Simulation summary

| formula | space group | system | method | calculated smallest direct gap [eV] | experiment |
|---|---|---|---|---|---|
| AlOCl (aluminium oxychloride) | Pmmn, orthorhombic | -1% uniaxial strain along [100] | PBE+D3(BJ) | 5.987 | - |
| Ba2SnTiO6 | P4/mmm | -2% biaxial strain in the (001) plane | TPSS | 2.201 | - |
| Bi$_{4}$S$_{3}$Te$_{3}$ | R3m, rhombohedral | -0.5% biaxial strain in the (0001) plane | PBE+D3(BJ) | 0.311 | unstrained Bi2Te1.5S1.5 (alloy, R-3m): band gap 0.2 eV (ARPES at 10-80 K) |
| KH$_{2}$PO$_{3}$S | Cm, monoclinic | +1% biaxial strain in the (010) plane, other dimensions held | PBE0@PBE | 6.746 | - |
| In$_{3}$GaPAs$_{3}$ | Pmm2, orthorhombic | -0.75% uniaxial strain along [100] | LAK | 0.531 | - |
| chalcopyrite zinc germanium phosphide | I$\bar{4}$2d, tetragonal | +1% uniaxial strain along [001] | HSE06@PBE | 2.142 | unstrained ZnGeP2 (I-42d): smallest direct gap 2.34 eV (300 K, reflectance spectra) |
| orthorhombic zinc silicon nitride | - | +0.5% biaxial strain in the (001) plane | r2SCAN meta-GGA | 4.161 | - |
| α-silicon nitride | - | -1.6% biaxial strain in the (10-10) plane | PBE+D3(BJ) | 4.471 | unstrained Si3N4 (P31c): optical gap 5.6 eV (powder, diffuse reflectance edge) |
| orthorhombic Sb2Se3 | Pnma | - | HSE06@PBE | 1.416 | smallest direct gap 1.17 eV (orthorhombic, 298 K) |
| YNbO$_{4}$ (yttrium niobate) | Pmn2$_{1}$, orthorhombic | - | DFT (PBEsol) | 2.793 | YNbO4 (C2/c): optical gap 4.3 eV (luminescence excitation spectrum) |
| Mg$_{2}$PBr | R3m, rhombohedral | -3% biaxial strain in the (11-20) plane, other dimensions held | GW (G0W0 from PBE) | 1.259 | - |
| InBN2 | P3m1 | - | GW (G0W0 from PBE) | 1.568 | - |
| Sb$_{2}$AlGaN$_{4}$ | Pm, monoclinic | - | HSE06@PBE | 1.322 | - |
| ZrTi$_{3}$O$_{8}$ | C2/m, monoclinic | - | optB86b-vdW | 1.991 | - |
| ScGe2SbSe5 | - | sheet, -1.5% biaxial strain in its plane | GLLB-SC | 1.214 | - |
| Ag6STeCl2 | C2 | - | HSE06@PBE | 1.411 | - |
| ZnTlAlO$_{4}$ | R3m, rhombohedral | - | PBE0 | 2.996 | - |
| Ca$_{2}$VN$_{3}$ | C2/c, monoclinic | - | r2SCAN+D3(BJ)-ATM | 2.130 | - |
| Rb$_{4}$Cl$_{3}$Br | Pmmm, orthorhombic | - | RPBE | 5.206 | - |
| In2GaAlO6 | R3 | +2% biaxial strain in the (0001) plane | RPBE | 1.766 | - |
| SiC | P63/mmc | - | DFT-LDA | 1.702 | SiC (3C, F-43m): smallest direct gap 6.0 eV (298 K) |
| Sn$_{3}$SiO$_{8}$ | R$\bar{3}$, rhombohedral | - | HSE06@PBE | 3.041 | - |
| WMoS$_{2}$Se$_{2}$ | P3m1, trigonal | - | r2SCAN meta-GGA | 1.538 | WMoS2Se2 (alloy, P63/mmc): optical gap 1.74 eV (nanostructure, UV-Vis absorbance) |
| Mg$_{2}$SiO$_{4}$ (magnesium orthosilicate) | I4/mmm, tetragonal | - | HSE06@PBE | 6.005 | Mg2SiO4 (forsterite, Pnma): band gap 8.7 eV (300 K, normal-incidence specular reflectance) |
| LiF$_{2}$H | R$\bar{3}$m, rhombohedral | +2% biaxial strain in the (0001) plane | PBE0@PBE | 10.91 | - |
| TiO$_{2}$ (titanium dioxide) | P3$_{1}$21, trigonal | - | r2SCANh | 4.824 | TiO2 (anatase, I41/amd): smallest direct gap 3.5 eV |
| Al$_{4}$P$_{2}$AsSb | Pmm2, orthorhombic | +1.5% uniaxial strain along [100] | WC | 0.700 | - |
| BaPbPdO$_{3}$ | Imm2, orthorhombic | at 2.5 GPa | MS2 | 1.160 | - |
| K3ClI2 | P-3m1 | +2.4% biaxial strain in the (11-20) plane | WC | 3.652 | - |
| GaCdInO$_{4}$ | R3m, rhombohedral | - | r2SCAN0 | 3.281 | - |
| ScAs (scandium arsenide) | F$\bar{4}$3m, cubic | - | DFT (PBEsol) | 1.478 | - |
| CaSn$_{2}$CdO$_{4}$ | Pm, monoclinic | - | DFT-LDA | 1.392 | - |